DFT results

GGA-PBEsol gives HfSiC₂ in R3m, No. 160 (remark: doubtful) a m_e* of 0.46 m0. rSCAN predicts that rutile zinc fluoride has a computed band-gap energy of 4.20 eV. Experimentally, it has a band gap of 7.0 eV. rev-vdW-DF2 gives hcp Hf in P63/mmc a cell volume per atom of 22.4 Å3/atom. In the lab, it shows a volume of 22.38 Å³/atom (diffraction). GGA-PBEsol predicts that beryllium telluride in F4̄3m, No. 216 has a Poisson's ratio (Voigt–Reuss–Hill average) of 0.224, a v_L (polycrystal) of 4.751 km/s, a transverse elastic wave velocity in the polycrystal of 2.834 km/s and a Debye temperature from elastic constants of 333.1 K. GGA-PBEsol predicts that rhombohedral bismuth in R3̄m, No. 166 has an elastic stiffness c44 of 10.80 GPa, a Poisson's ratio (Voigt–Reuss–Hill average) of 0.334, a v_L (polycrystal) of 2.409 km/s, a transverse elastic wave velocity in the polycrystal of 1.203 km/s and a Debye temperature from elastic constants of 123.5 K. Measurements on Bi (R-3m) find a C44 of 11.5 GPa (trigonal, single crystal, 298 K), a Poisson's ratio of 0.33 (α-As type), a longitudinal speed of sound of 2.29 km/s (298 K), a transverse speed of sound of 1.1 km/s (polycrystal, 293 K) and a Debye temperature of 119 K (0 K). GGA-PBEsol predicts that Ga3P2Sb in I-4m2 has a calculated density of 4.793 g/cm³, an average nearest-neighbor distance of 2.423 Å, a lattice constant a of 4.005 Å, a length of lattice vector c of 16.97 Å and a P-site bond length averaged over the 4 nearest neighbours of 2.392 Å. HSE06@PBE gives NaInSe₂ in R3̄m, No. 166 ((0001) in-plane biaxial strain of -3.6%) a computed band-gap energy of 1.63 eV. PET-OMAD-S (machine-learned potential) predicts that Hf₂N₂S in P3̄m1, No. 164 has a cell volume per atom of 13.9 Å3/atom. optB86b-vdW predicts that W₂RhAl₅ in P4/mmm, No. 123 has a D(E) averaged from about 0.2 eV below to about 0.2 eV above E_F of 0.652 states/eV per atom. LDA predicts that InGaBN3 in Imm2 has an E_form of -0.44 eV atom⁻¹. PBEsol on HSE06 bands + spin-orbit coupling predicts that zinc oxide ((0001) in-plane biaxial strain of -0.5%) has an orientation-averaged electron mobility at 300 K of 316.8 cm²/Vs, an electron mobility at 300 K averaged over directions in the strained plane of 337.8 cm²/Vs and an electron mobility μ_e normal to the strain plane at 300 K of 274.8 cm²/Vs. Measurements on unstrained ZnO (zincite, P63mc) find an electron mobility of 200 cm²/(V s) (lattice mobility). r²SCAN gives molybdenum phosphide in P6̄m2, No. 187 ((101̄0) in-plane biaxial strain of +1.5%) a lowest optical phonon frequency at Γ (imaginary shown as negative) of 381.4 1/cm.